Simulation summary

crystal; symmetry; case; method; remark; result; experiment
kyanite (Al2SiO5); P-1; -; DFT-r2SCAN; -; "lattice thermal conductivity along a at 300 K by the Boltzmann equation in r2SCAN 24.40 W/(m K); lattice thermal conductivity along b at 300 K by the Boltzmann equation in r2SCAN 21.96 W/(m K); lattice thermal conductivity along c at 300 K by the Boltzmann equation in r2SCAN 24.09 W/(m K); free path beyond which half of the heat is carried at 300 K by the Boltzmann equation in r2SCAN 85.5 nm; mean lattice thermal conductivity with one isotope of each element at 300 K by the Boltzmann equation in r2SCAN 23.47 W/(m K); share of the heat-carrying phonons' scattering that is by four-phonon collisions at 300 K by the Boltzmann equation in r2SCAN 2.2 %"; thermal conductivity = 14.2 W/(m K) (kyanite, polycrystal, 298 K)
hexagonal Ta₇BiO₁₉; P6̄c2, No. 188; -; an independent-particle absorption spectrum (r2SCAN, shifted to HSE06's gap); -; "theoretical height of the onset of absorption above the band gap 0.08 eV; birefringence at 589 nm 0.058; refractive index at 589 nm 2.30"; -
orthorhombic Sr₂OSe; Pmmn, No. 59; (001)-oriented surface; DFT-r2SCAN; -; surface energy 0.4 J/m2; -
Li2SnS3; Cc; -; AMSET without the carriers' screening of phonons (r2SCAN's bands fitted to HSE06's, with spin-orbit coupling); -; "mobility of holes at 600 K by AMSET 3 cm²/(V s); peak power factor with holes at 600 K by AMSET 2.1 μW/(cm K²); Seebeck coefficient with 10¹⁹ holes per cm³ at 600 K by AMSET 427 μV/K; peak figure of merit with holes at 600 K for an assumed lattice 0.12; mobility of holes at 600 K by AMSET along the second-best axis 1 cm²/(V s); rate at which polar phonons scatter holes in the pure crystal at 600 K 391.1 per ps"; -
rhombohedral GaRhSr₂; R3m, No. 160; -; r2SCAN, for the best-conducting or the mean polarisation; -; energy of the lowest plasmon for the best-conducting or the mean polarisation 5.26 eV; -
β-Si₃N₄; P6₃/m, No. 176; temperature: 300, grain: 1; DFT-HSE06; -; lattice thermal conductivity along c at 300 K by the Boltzmann equation in HSE06 325.25 W/(m K); thermal conductivity = 180 W/(m K) (β, single crystal, along c, single grain within a sintered ceramic, thermoreflectance microscopy)
TbCuSn2; P4/nmm; -; Meep, on r2SCAN; -; "contrast of the mask's dense lines 92.6 %; mask's difference in best focus between two pitches 11.0 nm"; -
PbSb2O6-type SrSb₂O₆; -; -; evGW0; -; theoretical band gap 6.1 eV; band gap = 5.0 eV (powder, optical)
hexagonal AgBaP; P6₃/mmc, No. 194; (101̄1)-oriented surface; r2SCAN+rVV10; -; surface energy 0.9 J/m2; -
monoclinic RuMgLaSrO₆; Pc, No. 7; -; DFT-r2SCAN; -; volume 12 Å³/atom; -
Sc2SbS; Pnma; -; DFT-r2SCAN; -; volume 22 Å³/atom; -
V5Ge2B; I4/mcm; (211) surface; DFT-r2SCAN; -; work function 3.7 eV; -
LuPtSi; Pnma; (210) surface; DFT-r2SCAN; -; work function 4.0 eV; -
NaMgVO4; Pnma; -; r2SCAN+U; -; volume 12 Å³/atom; -
orthorhombic SnPd₂K₂; Immm, No. 71; -; r2SCAN+rVV10; -; "density 5.07 g/cm³; energy above competing phases 118 meV/atom; cohesive energy 3.06 eV/atom; states at Fermi level 0.50 per eV per atom"; -
tetragonal ZrSiTe; P4/nmm, No. 129; -; the Boltzmann equation for a metal (on r2SCAN's electron-phonon coupling, with PBEsol's spin-orbit correction); relaxed again to a c axis 8% longer than its try's; "mean free path of electrons at 300 K in r2SCAN, with any correction for spin-orbit coupling 14.7 nm; phonon-limited resistivity at 300 K in r2SCAN, with any correction for spin-orbit coupling 24.42 μΩ cm"; -